Computed values

[vdW-DF2] Rh2S3 (Pbcn): unit cell dimension a = 8.849 Å, unit cell dimension b = 6.229 Å, c lattice constant = 6.402 Å; vs experimental value: a = 8.462, b = 5.985, c = 6.138 Å (diffraction, on the paper's own axes)
[optB86b-vdW] CaCu5-type LaNi5: isotropic shear modulus = 61.9 GPa, Young's modulus (isotropic average) = 163 GPa, polycrystalline Poisson's ratio ν = 0.314, elastic stiffness c11 = 216 GPa, elastic stiffness c12 = 116 GPa, elastic stiffness c13 = 94.5 GPa; vs experimental value: shear modulus 62.34 GPa (polycrystal, 0 K, resonant ultrasound), Young's modulus 162.8 GPa (0 K, resonant ultrasound), Poisson's ratio 0.31 (ultrasound), C11 190 GPa (hexagonal), C12 96.9 GPa (hexagonal), C13 84.8 GPa (hexagonal)
[HSE06] orthorhombic Ba2InTe5Y (No. 36): mean atomic volume = 36.8 Å³ per atom; vs experimental value: volume 35.49 Å³/atom (153 K, diffraction)
[revPBE+D3] hexagonal perovskite Ba5Nb4O15: low-frequency dielectric constant = 83.0; vs experimental value: static permittivity 42 (powder, microwave dielectric resonator)
[HSE06] orthorhombic Al2O12W3 (remark: the highest polar mode's): zone-center TO phonon frequency = 1074 1/cm
[HSEsol] zinc-blende CdSe (F-43m): mean atomic volume = 28.0 Å³ per atom; vs experimental value: CdSe (P63mc): volume 28.05 Å³/atom (diffraction)
[r²SCAN0] orthorhombic FeLuO3: unit cell dimension a = 5.523 Å, unit cell dimension b = 7.539 Å, c lattice constant = 5.188 Å; vs experimental value: a = 5.547, b = 7.565, c = 5.213 Å (diffraction, on the paper's own axes)
[r²SCAN+D3] Li2TiGeO5 (P4/nmm) (remark: of the electrons alone, at long wavelengths): optical refractive index = 1.88, birefringence δ = 0.0758